| compound | space group | system | measured | functional | theoretical band gap E$_g$ [eV] |
|---|---|---|---|---|---|
| ilmenite-type MgGeO$_3$ | #148 | start: r²SCAN | MgGeO3 (Pbca): optical gap = 5.68 eV (polycrystal, 295 K, diffuse reflectance) | GW (G0W0@r²SCAN) | 6.98 |